{"compound": "Nb2OsB2", "space_group": "P4/mnc", "method": "r2SCAN", "G [GPa]": 168, "Young's modulus [GPa]": 425}
{"compound": "Mn2Sb2O7", "space_group": "C2/m", "method": "r²SCAN+U", "G [GPa]": 30, "Young's modulus [GPa]": 81}
{"compound": "Rb2SiI6", "space_group": "Fm-3m", "method": "r²SCAN+rVV10", "G [GPa]": 8, "Young's modulus [GPa]": 20}
{"compound": "LuMn5Al7", "space_group": "Imm2", "method": "r2SCAN", "G [GPa]": 73, "Young's modulus [GPa]": 172}
{"compound": "Nb4VO12", "space_group": "P1", "method": "r²SCAN+U", "G [GPa]": 57, "Young's modulus [GPa]": 142}
{"compound": "Rb2P2S6", "space_group": "Immm", "method": "r²SCAN+rVV10", "G [GPa]": 8, "Young's modulus [GPa]": 21}
{"compound": "defect chalcopyrite ZnAl2Te4", "method": "r²SCAN+rVV10", "G [GPa]": 23, "Young's modulus [GPa]": 56}
{"compound": "Sc3ZnGa2", "space_group": "P-3m1", "method": "r2SCAN", "G [GPa]": 47.2, "Young's modulus [GPa]": 120}
{"compound": "CuCrO4", "space_group": "Cmcm", "method": "r²SCAN+U", "G [GPa]": 40, "Young's modulus [GPa]": 104}
{"compound": "CuMg2InS4", "space_group": "I-42m", "method": "r²SCAN+rVV10", "G [GPa]": 22, "Young's modulus [GPa]": 61}
{"compound": "HAsO3", "space_group": "P2_1/c", "method": "r²SCAN+rVV10", "G [GPa]": 21, "Young's modulus [GPa]": 50}
{"compound": "Li2SrSiTe4", "space_group": "I-42m", "method": "r2SCAN", "G [GPa]": 15, "Young's modulus [GPa]": 38}
{"compound": "Ni4Zn", "space_group": "I4/m", "method": "r2SCAN", "G [GPa]": 85, "Young's modulus [GPa]": 223}
{"compound": "Fe3Ni", "space_group": "Cmmm", "method": "r2SCAN", "G [GPa]": 52, "Young's modulus [GPa]": 144}
{"compound": "Nb10C7", "space_group": "C2/m", "method": "r2SCAN", "G [GPa]": 137, "Young's modulus [GPa]": 345}
{"compound": "Sr2Nb2O7", "space_group": "Cmcm", "method": "r2SCAN", "G [GPa]": 69, "Young's modulus [GPa]": 175}
{"compound": "Ca3Al3N5", "space_group": "P-1", "method": "r2SCAN", "G [GPa]": 65, "Young's modulus [GPa]": 165}
{"compound": "Mn2FeNbO6", "space_group": "R3", "method": "r²SCAN+U", "G [GPa]": 66, "Young's modulus [GPa]": 175}
{"compound": "ZnB4O7", "space_group": "Cmcm", "method": "r2SCAN", "G [GPa]": 137, "Young's modulus [GPa]": 346}
{"compound": "Ca(VO)2(PO4)2", "space_group": "Fdd2", "method": "r²SCAN+U", "G [GPa]": 74, "Young's modulus [GPa]": 185}
{"compound": "SrCo2O4", "space_group": "P2_1/m", "method": "r²SCAN+U", "G [GPa]": 88, "Young's modulus [GPa]": 224}
{"compound": "ErCoSi", "space_group": "Pnma", "method": "r2SCAN", "G [GPa]": 68, "Young's modulus [GPa]": 168}
{"compound": "Ti2AlN", "space_group": "P6_3/mmc", "experimental value": "shear modulus = 112 GPa (ultrasonic pulse echo), Young's modulus = 286 GPa (MAX phase, hexagonal)", "method": "r2SCAN", "G [GPa]": 130, "Young's modulus [GPa]": 311}
{"compound": "Na2PtTe2", "space_group": "Cmc2_1", "method": "r²SCAN+rVV10", "G [GPa]": 10, "Young's modulus [GPa]": 28}
{"compound": "Rb2Ge2S5", "space_group": "C2/c", "method": "r²SCAN+rVV10", "G [GPa]": 8, "Young's modulus [GPa]": 20}
{"compound": "CaCu3Co4O12", "space_group": "Im-3", "method": "r2SCAN", "G [GPa]": 112, "Young's modulus [GPa]": 289}
{"compound": "CuGeON", "space_group": "Pmc2_1", "method": "r2SCAN", "G [GPa]": 48, "Young's modulus [GPa]": 119}
{"compound": "Sr3NiNb2O9", "space_group": "P-3m1", "method": "r2SCAN", "G [GPa]": 87, "Young's modulus [GPa]": 220}
{"compound": "FeBi2", "space_group": "I4/mcm", "method": "r2SCAN", "G [GPa]": 19, "Young's modulus [GPa]": 52}
{"compound": "Ca2Mn3O8", "space_group": "C2/m", "method": "r²SCAN+U", "G [GPa]": 65, "Young's modulus [GPa]": 169}
{"compound": "Pr2Ni3Ge5", "space_group": "Ibam", "method": "r2SCAN", "G [GPa]": 62, "Young's modulus [GPa]": 157}
{"compound": "Rb2Na4Co2O5", "space_group": "P4_2/mnm", "method": "r²SCAN+rVV10", "G [GPa]": 17, "Young's modulus [GPa]": 46}